First-principles data

MACE-MPA-0 (machine-learned potential) predicts that the (110) face of Sc₄FeZn₃ (#123) (6.8 Å slab) has a γ_surf of 1.30 J m-2.

DFT (PBEsol) gives the Au_Nb defect (site 1 of 2) in β-bismuth orthoniobate (sublattice concentration 1/4) a substitutional energy of 10.47 eV.

HSE06+D3 gives W₃Se₅Te (#8) an average bond length from Se to its 3 closest atoms of 2.517 Å.

DFT (LDA) predicts that Nb substituting for Ge (site 2 of 2) in Ge3N4 (P31c) (1 in 12) has a total spin magnetic moment of the cell of 0.939 μB and a max. atomic spin moment ms of 0.563 μB.

DFT (LDA) predicts that a (010) film of Mg₃Ga₂Al (thickness ≈ 7 Å, indexed as {001} in the underlying tetragonal cell, In substituted for the outermost Mg) (remark: doubtful) has a DOS near EF (about ±0.2 eV) of 0.430 states/eV per atom.

HLE16 predicts that Rb2RhF6 (P-3m1) has a max. atomic spin moment ms of 0.751 μB.

HISS gives PtPdV₆Si₃Ge (#6) (remark: doubtful: it includes the strain energy of another functional's geometry) a mixing enthalpy with respect to Pm PtPdV₆Si₄ and Pm PtPdV₆Ge₄ of 3.145 meV per atom.

SG4 gives the (11-20) face of BaCu (#166) (8.7 Å slab) a DOS near EF (about ±0.2 eV) of 0.746 states/eV per atom.

HSEsol predicts that the (010) face of PbCd₃Se₂Te₂ (#38) (10.1 Å slab) has a calculated bandgap energy of 2.10 eV.

r2SCAN+SOC gives Au substituting for Ag in SrAg2Al5 (Immm) (1 in 8) a DOS near EF (about ±0.4 eV) of 0.274 states/eV per atom.

DFT (LDA) gives the (100) face of SrMg₂InGe (#107) (4.5 Å slab) (remark: doubtful: it includes the strain energy of another functional's geometry) a γ_surf of 0.95 J m-2.

MS-PBEl predicts that the S_O defect in Ba₂SrRuO₆ (#148) (sublattice concentration 1/18) (remark: not the ground state) has a DOS near EF (about ±0.4 eV) of 0.349 states/eV per atom, a spin polarization near EF of 86.66 %, a total spin magnetic moment of the cell of 6 μB and a max. atomic spin moment ms of 1.397 μB.

When undoped Sr2SnO4 (Cmce) is measured, the optical gap is 4.6 eV (roughly, at an unstated temperature, by optical absorption). TPSSh gives Rb substituting for Sr in Sr2SnO4 (Cmce) (1 in 8) (remark: doubtful) a calculated widest DOS gap near the Fermi level EF of 2.208 eV.

DFT (PBEsol) predicts that CrAl₂ (#141) has an elastic constant C13 of 86.65 GPa, an elastic constant C33 of 163.7 GPa, an elastic constant C44 of 102.0 GPa, a max. atomic spin moment ms of 2.104 μB, a νH of 0.232 and a polycrystalline longitudinal elastic wave velocity vl of 7.259 km s⁻¹.

WC predicts that the (10-11) face of ZrCo₆Si₆ (#191) (11.0 Å slab) (remark: doubtful: it includes the strain energy of another functional's geometry) has a γ_surf of 2.40 J m-2.

r2SCAN+SOC gives the Pb_Ga defect (site 3 of 4) in Ga₄AlN₂P₃ (#160) (sublattice concentration 1/12) (remark: doubtful: it includes the strain energy of another functional's geometry) a substitutional energy of 1.22 eV.

DFT (PBEsol) gives the Zr_Sc defect in NaScP₂S₆ (#43) (sublattice concentration 1/4) a substitutional energy of 1.59 eV.

r2SCAN+rVV10 predicts that the (100) face of LaNiRhSn₂ (#129) (4.4 Å slab) has a γ_surf of 1.28 J m-2.

HSE12 predicts that the (100) face of Zr₂PtSi₂ (#71) (5.7 Å slab) has a calculated bandgap energy of 0.00 eV.

DFT (r2SCAN) predicts that the (0001) surface of Ag2ZrCl6 (R-3) (17.5 Å film) has a valence band maximum below the vacuum level of 7.12 eV.

PET-OMat-S (machine-learned potential) gives the (11-20) face of chromium aluminium carbide (Cr₂AlC) (#160) (5.6 Å slab) a γ_surf of 2.64 J m-2.

WC gives the (110) face of Hf₂ZrNi (#123) (6.7 Å slab) an electron work function of 3.39 eV.

hybrid DFT (HSE06) gives Ti3TaNb2GeSi2 (Amm2) a volume per atom of 15.8 Å³/atom.

rSCAN gives HfRu₂FeC (#123) (remark: doubtful: a missing or small moment may come from starting with too little spin, or none) a DOS near EF (about ±0.4 eV) of 0.436 states/eV per atom.

Experiment gives GaTe (C2/m) a volume of 29.94 Å³/atom (diffraction). MACE-MPA-0+D3(BJ) (machine-learned potential) gives monoclinic GaTe (C2/m) a volume per atom of 29.3 Å³/atom.

DFT (PBEsol) predicts that the (100) surface of VSiSb (P4/nmm) (5.3 Å film) has an electron work function of 4.52 eV.

r2SCAN+D3(BJ)+SOC predicts that Si3C2Ge (P-4m2) has a DOS near EF (about ±0.4 eV) of 0.149 states/eV per atom.

DFT (r2SCAN) gives the Ge_Si defect in ordered ZrSiTe₀.₅Se₀.₅ (#99) (sublattice concentration 1/8) a lattice constant a of 3.642 Å, a lattice parameter c of 9.482 Å, an average distance from the impurity site to the 8 nearest atoms of 2.718 Å and a relative change in volume per atom of 0.287 %.

hybrid DFT (HSE06) gives the Sn_As defect in ordered Cs₁.₅Li₁.₅As (#166) (sublattice concentration 1/8) (remark: doubtful: it includes the strain energy of another functional's geometry) a substitutional energy of 2.17 eV.

DFT (LDA) gives PtCoO₂ delafossite a DOS near EF (about ±0.4 eV) of 0.326 states/eV per atom.

vdW-DF-C09 gives ZrIr₂In (#139) a DOS near EF (about ±0.2 eV) of 0.251 states/eV per atom and a ⟨vF⟩ of 8.076 10⁵ m/s.

SevenNet-l3i5+D3(BJ) (machine-learned potential) predicts that BaBi₂F₁₂ (#2) (remark: without LO-TO splitting) has a top zone-centre optical mode of 563 cm^-1.